DFT results

1. Ba₂HfO₄ (I4/mmm): CHGNet 0.3.0 (machine-learned potential) elastic constant C44 37.44 GPa, Poisson's ratio (Hill average) 0.308, longitudinal speed of sound in a polycrystal 4.786 km/s, transverse speed of sound in a polycrystal 2.522 km/s, elastic Debye temperature 325.5 K
2. Au (Fm-3m): PBEsol elastic constant C44 38.09 GPa, Poisson's ratio (Hill average) 0.429, longitudinal speed of sound in a polycrystal 3.315 km/s, transverse speed of sound in a polycrystal 1.166 km/s, elastic Debye temperature 152.6 K; vs expt.: C44 = 42 GPa (fcc), Poisson's ratio = 0.44 (polycrystal, 295 K), longitudinal speed of sound = 3240 m/s (293 K, hard-drawn), transverse speed of sound = 1200 m/s (293 K, hard-drawn), Debye temperature = 170 K (3-layer polytype, calorimetric, Debye curve fitted where Cm = half of 3R)
3. simple cubic Ge: PBE elastic constant C44 12.41 GPa, Poisson's ratio (Hill average) 0.343, longitudinal speed of sound in a polycrystal 4.055 km/s, transverse speed of sound in a polycrystal 1.984 km/s, elastic Debye temperature 244.6 K; vs expt.: Ge (Fd-3m): longitudinal speed of sound = 5.41 km/s, transverse speed of sound = 3.1 km/s (293 K); Ge (diamond cubic, Fd-3m): Poisson's ratio = 0.278 (125 to 375 K); Ge (phase not stated): Debye temperature = 374 K (low-temperature value)
4. CuGaO₂ (P4mm): LDA elastic constant C44 -9.98 GPa
5. YAlN2 (R-3m): PET-OMat-S (machine-learned potential) elastic constant C44 94.45 GPa
6. AlB₄N₅ (R3m): SevenNet-0 (machine-learned potential) elastic constant C44 134.6 GPa, Poisson's ratio (Hill average) 0.277, Vickers hardness (empirical estimate) 27.84 GPa, longitudinal speed of sound in a polycrystal 13.23 km/s, transverse speed of sound in a polycrystal 7.348 km/s, elastic Debye temperature 1285 K
7. ZrCrSb₂ (P-3m1): SevenNet-l3i5 (machine-learned potential) (remark: not the ground state) elastic constant C44 65.18 GPa, Poisson's ratio (Hill average) 0.300, longitudinal speed of sound in a polycrystal 3.771 km/s, transverse speed of sound in a polycrystal 2.017 km/s, elastic Debye temperature 236.9 K
8. Cu₂PtNiAl₄ (P4/mmm): MACE-MPA-0 (machine-learned potential) elastic constant C44 80.17 GPa
9. ZrOS (P-4m2): MACE-MPA-0 (machine-learned potential) (remark: doubtful: the cell is unstable against strain in DFT) elastic constant C44 6.09 GPa, Poisson's ratio (Hill average) 0.369, longitudinal speed of sound in a polycrystal 3.980 km/s, transverse speed of sound in a polycrystal 1.816 km/s, elastic Debye temperature 227.7 K
10. InCuGa2O4 (P-6m2): MACE-MPA-0 (machine-learned potential) elastic constant C44 31.11 GPa, Poisson's ratio (Hill average) 0.309, longitudinal speed of sound in a polycrystal 5.601 km/s, transverse speed of sound in a polycrystal 2.947 km/s, elastic Debye temperature 423.6 K
11. Ge₃S₂Se (P-3m1): r2SCAN elastic constant C44 67.82 GPa, Poisson's ratio (Hill average) 0.207, longitudinal speed of sound in a polycrystal 5.177 km/s, transverse speed of sound in a polycrystal 3.147 km/s, elastic Debye temperature 378.6 K
12. Au₇In₃Sn₂Bi₃ (P3m1): PET-MAD-S 1.6 (machine-learned potential) elastic constant C44 7.88 GPa, Poisson's ratio (Hill average) 0.474, longitudinal speed of sound in a polycrystal 2.424 km/s, transverse speed of sound in a polycrystal 0.536 km/s, elastic Debye temperature 62.76 K
13. SrAl₂ZrO₆ (P4/mmm): rigid-ion Morse (force field) elastic constant C44 124.0 GPa
14. α-cristobalite SiO2 (P41212): PET-OMat-S+D3(BJ) (machine-learned potential) elastic constant C44 67.40 GPa; vs expt.: C44 = 67.2 GPa (Brillouin scattering)
15. NiCdZn₂ (P4/mmm): PET-OMat-S (machine-learned potential) elastic constant C44 30.44 GPa, Poisson's ratio (Hill average) 0.368, longitudinal speed of sound in a polycrystal 3.663 km/s, transverse speed of sound in a polycrystal 1.673 km/s, elastic Debye temperature 226.1 K
16. ordered InP₀.₂₅As₀.₂₅Sb₀.₅ (I-4): PET-OMat-S (machine-learned potential) elastic constant C44 31.39 GPa